First-principles data

- SrSnN2 in P3m1: r2SCAN formation energy -0.23 eV per atom
- zinc-blende ZnS: PBEsol magnetization M 0.00 Bohr magnetons per atom
- CsZnScSe3 (cesium zinc scandium selenide) in No. 63: r2SCAN crystallographic density D_x 4.70 g/cm^3, energy of cohesion 3.85 eV per atom
- IrVO4 (iridium vanadium oxide) in No. 13: HSE06 theoretical direct band gap 0.41 eV
- EuTi2As2 (europium titanium arsenide) in No. 139: PBE magnetization M 0.00 Bohr magnetons per atom
- MgHfF6 in P312: r2SCAN0 theoretical E_gap 10.76 eV
- Hf2IrGe (hafnium iridium germanide) in No. 11: PBE crystallographic density D_x 13.59 g/cm^3, energy of cohesion 6.76 eV per atom, N(E_F) 0.81 per eV per atom
- NaCo5O6 (sodium cobalt oxide) in No. 1: r2SCAN+U crystallographic density D_x 4.67 g/cm^3, decomposition energy (negative if stable) 53 meV/atom
- Cs2Pt3Se4 (cesium platinum selenide) in No. 69: PBE formation energy -0.72 eV per atom
- La2SeS2 in Pnma: r2SCAN theoretical direct band gap 1.09 eV
- LiCrTiO4 in Imma, element: Li: r2SCAN+U energy above hull (E_hull) of the Li-free host framework 219 meV/atom
- NiAlBO4 in Pnma: r2SCAN+U magnetization M 0.00 Bohr magnetons per atom
- Zr3Ru intermetallic in No. 121: r2SCAN magnetization M 0.00 Bohr magnetons per atom
- CaTi2N2Cl4 in No. 12: G0W0 with the Bethe-Salpeter equation (from r2SCAN) (remark: estimated for the indirect exciton, with the direct one at 2.84 eV) theoretical optical gap E_opt from G_0W_0 plus the Bethe-Salpeter equation 2.71 eV
- o-LiMnO2: r2SCANh maximum atomic magnetic moment μ_max 3.23 μB, net magnetization 0.00 T, E(lowest non-FM order) − E(FM) -104 meV per magnetic atom; vs expt.: ordered moment 3.69 μB (for Mn, at 11 K, by neutron diffraction, on a powder)
- PbSiO3 in No. 33: PBE V/N 16.9 Å^3/atom; vs expt.: PbSiO3 (P2/c): volume 14.79 Å³/atom (diffraction)
- Sr2NiTaO6 (strontium nickel tantalum oxide) in No. 15, double counting: following, kelvin: 600: PBEsol+DMFT at 600 K proportion of states on the magnetic ions at that gap's poorer edge 0.0 %
- PbNi3Mn4O12 (lead nickel manganese oxide) in No. 204: r2SCAN formation energy -1.61 eV per atom
- K3Li9Bi4 intermetallic in No. 221: r2SCAN+rVV10 formation energy -0.55 eV per atom
- scheelite-type AgReO4: an optimally tuned hybrid (PBE-based) tuned fraction of short-range exact exchange 42.8 %, spatial spread of the Wannier orbital on which the hybrid functional is tuned 0.76 Å²
- NaFe2F6 in P2: r2SCAN+U maximum atomic magnetic moment μ_max 4.05 μB, net magnetization 0.00 T, E(lowest non-FM order) − E(FM) -23.8 meV per magnetic atom
- InTaI6 (indium tantalum iodide) in No. 163: r2SCAN+rVV10 magnetization M 0.00 Bohr magnetons per atom
- Co2S2BrCl in No. 25: GW (G0W0@r2SCAN) theoretical E_gap 0.57 eV
- H6Si2O in No. 36: r2SCAN+D4 V/N 14.3 Å^3/atom; vs expt.: H6Si2O (P212121): volume 13.08 Å³/atom (diffraction)
- Na2Cd4S5 in R3m: r2SCANh formation energy -0.92 eV per atom
- CrWO3F in No. 5: r2SCAN+U formation energy -2.28 eV per atom
- KCrCl3 (potassium chromium chloride) in No. 15: r2SCAN+U maximum atomic magnetic moment μ_max 3.47 μB, net magnetization 0.38 T, E(lowest non-FM order) − E(FM) 6 meV per magnetic atom
- Ca2AgZn2P3 (calcium silver zinc phosphide) in No. 194: r2SCAN crystallographic density D_x 4.29 g/cm^3, decomposition energy (negative if stable) 39 meV/atom, energy of cohesion 3.34 eV per atom
- Li2SiF6 in No. 150: r2SCAN theoretical direct band gap 9.58 eV
- AlThTaO6 (aluminum thorium tantalum oxide) in No. 8: r2SCAN formation energy -3.48 eV per atom
- BiHg3I3 (bismuth mercury iodide) in No. 160: r2SCAN+rVV10 crystallographic density D_x 7.32 g/cm^3, energy of cohesion 1.53 eV per atom
- Li3Fe4P4 (lithium iron phosphide) in No. 99: r2SCAN maximum atomic magnetic moment μ_max 2.35 μB, net magnetization 0.00 T, absolute value of the spin polarization at E_F 0.0 %, E(lowest non-FM order) − E(FM) -143 meV per magnetic atom